Computed values

CsRbPdS2 (100) (space group No. 44), 11.0 Å slab
functional: HSE06
computed smallest direct gap: 1.299 eV

Sr2Zn3O5 (010) (space group No. 71), 6.3 Å slab
functional: HSE12s
computed smallest direct gap: 2.880 eV

Tl2SeI4 (space group No. 139)
functional: HSE06
computed smallest direct gap: 2.328 eV
hole mass (harmonic mean over directions): 0.780 m_e

SrGaSiH (11-20) (space group No. 156), 4.2 Å slab
functional: HSE12
computed smallest direct gap: 1.805 eV

AlB3N4 (11-20) (space group No. 160), 5.4 Å slab
functional: HSE06
computed smallest direct gap: 4.461 eV

MgSnSi2O6 (space group C2/c), (001) surface, 10.3 Å film
functional: HISS
computed smallest direct gap: 4.338 eV

ordered Mg0.2Cd0.8S0.6Te0.4 (100) (space group No. 119), 4.3 Å slab
functional: HSE12s
computed smallest direct gap: 2.407 eV

ScInN2 (space group Pmma), (010) surface, 8.1 Å film
functional: HSE06
computed smallest direct gap: 0.749 eV

ordered AlP0.25As0.75 (11-20) (space group No. 156), 4.0 Å slab
functional: HSE06
computed smallest direct gap: 2.954 eV

HgZn2Se2Te (11-20) (space group No. 156), 8.4 Å slab
functional: HISS
computed smallest direct gap: 2.331 eV

Cs2CeI6 (space group Fm-3m), (111) surface, 20.3 Å film
functional: HSE06
computed smallest direct gap: 1.922 eV

ScCuSe2 (11-20) (space group No. 156), 15.5 Å slab
functional: r²SCAN
computed smallest direct gap: 1.230 eV

lanthanum scandium oxide (LaScO3) (space group No. 187), (11-20) slab, 8.9 Å slab
functional: mBEEF
computed smallest direct gap: 1.625 eV
expt.: bulk LaScO3 (Pnma): band gap = 6.0 eV (onset of optical conductivity)

CuIn2AsTe2 (100) (space group No. 119), 4.4 Å slab
functional: HSE06
computed smallest direct gap: 1.163 eV

PbVAsO6 (11-20) (space group No. 149), 5.0 Å slab
functional: HSE06
computed smallest direct gap: 4.124 eV

AgCd2AlO4 (space group No. 121)
functional: HSE12s
computed smallest direct gap: 2.106 eV

TaSe2H (space group No. 160)
functional: rev-vdW-DF2
computed smallest direct gap: 1.915 eV

BaAl2Ti2O8 (space group No. 147)
functional: r²SCAN
computed smallest direct gap: 5.288 eV

Hf3TiS4Se4 (space group Cm), sheet, 1 layer
functional: HSE06+D3
computed smallest direct gap: 1.076 eV

Rb2AgTaS4 (space group Fddd), (010) surface, 13.5 Å film
functional: LDA
computed smallest direct gap: 1.935 eV

KBr2 (space group C2/m), (010) surface, 9.8 Å film
functional: HSEsol
computed smallest direct gap: 3.287 eV

RbHgF2Br (space group P21/m), (110) surface, 3.9 Å film
functional: HISS
computed smallest direct gap: 5.153 eV

Pb2HgO2Cl2 (space group C2/m)
functional: HSE03
computed smallest direct gap: 3.306 eV

ordered ZnS0.4Se0.2Te0.4 (010) (space group No. 8), 4.0 Å slab
functional: r²SCAN
computed smallest direct gap: 3.106 eV

strontium monotelluride (SrTe) (space group No. 194)
functional: LDA
computed smallest direct gap: 1.979 eV
expt.: SrTe (Fm-3m): smallest direct gap = 3.6 eV (optical spectroscopy)

alpha-cristobalite germanium oxide (101), 4.1 Å slab
functional: HISS
computed smallest direct gap: 6.557 eV
expt.: bulk GeO2 (rutile, P42/mnm): band gap = 4.68 eV (10 K, optical absorption)

CdSnSb2, (110)-oriented slab, ~14 Å thick, outermost Sb replaced by As
functional: HSEsol
computed smallest direct gap: 0.948 eV

SnTeS4 (space group C2/m)
functional: HSE06+D3
computed smallest direct gap: 1.679 eV

PH4Br (space group P4/nmm)
functional: rVV10
computed smallest direct gap: 4.081 eV

tin(II) sulfide (SnS) (space group No. 129), (001) slab, 5.7 Å slab
functional: HSE06
computed smallest direct gap: 1.847 eV
expt.: bulk SnS (orthorhombic alpha, Pnma): smallest direct gap = 1.5 eV

silver aluminum disulfide (AgAlS2) (space group No. 33), (100) slab, 9.9 Å slab
functional: HSE06
computed smallest direct gap: 2.934 eV
expt.: bulk AgAlS2 (I-42d): band gap = 3.13 eV (single crystal, room-temperature gap)

ordered CdS0.5Se0.5 (space group No. 59)
functional: HISS
computed smallest direct gap: 1.159 eV